Simulation summary

r2SCAN run on orthorhombic Sc3Ni3Al (Cmcm) finished: V/N = 16 Å³/atom
r2SCAN+U run on monoclinic Fe2O2(TeO3) (P2_1/c) finished: V/N = 13 Å³/atom
r2SCAN+rVV10 run on monoclinic LuAs3O9 (Cc) finished: V/N = 15 Å³/atom
r2SCAN run on NiSnSb (P21/c) finished: V/N = 21 Å³/atom
r2SCAN run on gold finished: V/N = 18 Å³/atom [lab value: volume = 16.88 Å³/atom (293 K, diffraction)]
PBEsol run on tetragonal HfVGe (I4/mmm) finished: V/N = 16 Å³/atom
r2SCAN+rVV10 run on tetragonal Ca7Sb3N2 (I4/mmm) finished: V/N = 24 Å³/atom
r2SCAN run on orthorhombic Rb2MnSe3 (Cmcm) finished: V/N = 31 Å³/atom
r2SCAN run on monoclinic La3RuSi3 (C2/m) finished: V/N = 24 Å³/atom
r2SCAN+D4 run on trigonal GST finished: V/N = 30 Å³/atom
r2SCAN run on monoclinic FeTa2S6 (Cm) finished: V/N = 19 Å³/atom
r2SCAN run on orthorhombic ScZnAl (Immm) finished: V/N = 18 Å³/atom
r2SCAN run on hexagonal Y2Fe5Ni3B2 (P6mm) finished: V/N = 13 Å³/atom
revTPSS run on tetragonal Re2Be (I4/mcm) finished: V/N = 12 Å³/atom
r2SCAN run on monoclinic calcium metasilicate (P2_1/c) finished: V/N = 12 Å³/atom [lab value: CaSiO3 (P-1): volume = 13.23 Å³/atom (diffraction)]
r2SCAN run on hexagonal Li5Ni3N3 (P-62m) finished: V/N = 11 Å³/atom
r2SCAN run on RbSbO2 (C2/c) finished: V/N = 21 Å³/atom
PBEsol run on Cu2MnSn (Fm-3m) finished: V/N = 14 Å³/atom [lab value: volume = 14.72 Å³/atom (diffraction)]
PBEsol run on monoclinic Mn2Fe3Al (P2/m) finished: V/N = 11 Å³/atom
r2SCAN run on LaCo3GeC (P6/mmm), no spin finished: V/N = 13 Å³/atom
HSE06 run on AgMnAs2O7 (P1) finished: V/N = 13 Å³/atom
r2SCAN+U run on orthorhombic manganese tellurite (Pnma) finished: V/N = 13 Å³/atom
HSEsol run on monoclinic Rb2SnTe4 (P2_1/c) finished: V/N = 42 Å³/atom
r2SCAN run on CoB (Pnma) finished: V/N = 8 Å³/atom [lab value: volume = 7.86 Å³/atom (diffraction)]
r2SCAN+D4 run on rhombohedral Sb4Te3 (R-3m) finished: V/N = 32 Å³/atom
r2SCAN run on Pr2CoC (Immm) finished: V/N = 24 Å³/atom
r2SCAN+rVV10 run on stannite CuZn2InSe4 finished: V/N = 23 Å³/atom
r2SCAN+U run on cubic Cu6CrO8 (Fm-3m) finished: V/N = 12 Å³/atom
r2SCAN run on montroydite (HgO) (Pnma) finished: V/N = 17 Å³/atom [lab value: volume = 16.07 Å³/atom (diffraction)]
r2SCAN run on cubic Hf2TcCo (Fm-3m) finished: V/N = 16 Å³/atom
r2SCAN run on Cu3AsO4 (P-3m1) finished: V/N = 12 Å³/atom
r2SCAN run on tetragonal Mn4Co5Ga (P4/mmm) finished: V/N = 12 Å³/atom